{"compound": "Cu2Ga3", "space_group": "P-3m1", "method": "r2SCAN", "density ρ [g/cc]": 7.474, "average nearest-neighbour interatomic distance [Å]": 2.465, "a [Å]": 4.156, "cell parameter along the c axis [Å]": 4.994, "first-shell ⟨d⟩ at the Ga site [Å]": 2.695}
{"compound": "CoLa₂NiRh₂", "space_group": "C2/m", "method": "PBEsol", "density ρ [g/cc]": 9.909, "average nearest-neighbour interatomic distance [Å]": 2.708, "a [Å]": 8.862, "b lattice parameter [Å]": 5.417, "cell parameter along the c axis [Å]": 5.105, "conventional unit cell angle β [°]": 124.7}
{"compound": "InOSn₃", "space_group": "Pm3̄m", "system": "(001) in-plane biaxial strain of -2%", "method": "r2SCAN", "density ρ [g/cc]": 7.183, "average nearest-neighbour interatomic distance [Å]": 2.600, "minimum first-shell coordination distance d_min of Sn [Å]": 2.385, "longest Sn–neighbour distance in the first coordination sphere [Å]": 2.474, "out-of-plane strain ε⊥ for the (001) orientation [%]": 1.675}
{"compound": "TiSn2C3", "space_group": "P63mc", "method": "r2SCAN", "density ρ [g/cc]": 5.906, "average nearest-neighbour interatomic distance [Å]": 2.106, "a [Å]": 3.507, "cell parameter along the c axis [Å]": 16.97, "average distance from the Sn site to its 4 nearest neighbors [Å]": 2.170}
{"compound": "InRhSc₄", "space_group": "P4/mmm", "method": "r2SCAN", "density ρ [g/cc]": 5.176, "average nearest-neighbour interatomic distance [Å]": 2.945, "a [Å]": 3.312, "cell parameter along the c axis [Å]": 11.63, "first-shell ⟨d⟩ at the Sc site [Å]": 3.167}
{"compound": "CuP₂SbTi₂", "space_group": "Pmm2", "method": "r2SCAN", "density ρ [g/cc]": 5.881, "average nearest-neighbour interatomic distance [Å]": 2.587, "average bond length from Sb to its 5 closest atoms [Å]": 2.755, "average bond length from P to its 5 closest atoms [Å]": 2.609}
{"compound": "Ga₂PbTe₄", "space_group": "Cccm", "method": "HSE06", "density ρ [g/cc]": 6.273, "average nearest-neighbour interatomic distance [Å]": 2.743, "a [Å]": 6.761, "b lattice parameter [Å]": 11.56, "cell parameter along the c axis [Å]": 11.62, "average distance from the Pb site to its 8 nearest neighbors [Å]": 3.437}
{"compound": "ordered InTe₀.₅Se₀.₅", "space_group": "P1", "method": "rVV10", "density ρ [g/cc]": 5.847, "average nearest-neighbour interatomic distance [Å]": 2.806, "average bond length from Se to its 3 closest atoms [Å]": 2.774, "average bond length from Te to its 3 closest atoms [Å]": 2.926}
{"compound": "AgCu₂Pt", "space_group": "Ama2", "method": "r2SCAN", "density ρ [g/cc]": 12.75, "average nearest-neighbour interatomic distance [Å]": 2.605, "a [Å]": 4.418, "b lattice parameter [Å]": 9.532, "cell parameter along the c axis [Å]": 5.319, "average distance from the Pt site to its 12 nearest neighbors [Å]": 2.706}
{"compound": "AsBiMg₂Sb₂Sr₄", "space_group": "Pm", "method": "PBEsol", "density ρ [g/cc]": 4.819, "average nearest-neighbour interatomic distance [Å]": 2.964, "a [Å]": 8.405, "b lattice parameter [Å]": 4.684, "cell parameter along the c axis [Å]": 8.461, "conventional unit cell angle β [°]": 106.6}
{"compound": "S₆TaTiZr", "space_group": "P3m1", "method": "rVV10", "density ρ [g/cc]": 4.543, "average nearest-neighbour interatomic distance [Å]": 2.511, "a [Å]": 3.520, "cell parameter along the c axis [Å]": 17.45, "average distance from the Zr site to its 6 nearest neighbors [Å]": 2.553}
{"compound": "Cs₂F₆Hf", "space_group": "P3̄m1", "method": "r2SCAN", "density ρ [g/cc]": 5.287, "average nearest-neighbour interatomic distance [Å]": 2.250, "a [Å]": 6.381, "cell parameter along the c axis [Å]": 4.973, "average distance from the Cs site to its 12 nearest neighbors [Å]": 3.209, "experimental value": "a = 6.39, c = 5 Å (diffraction)"}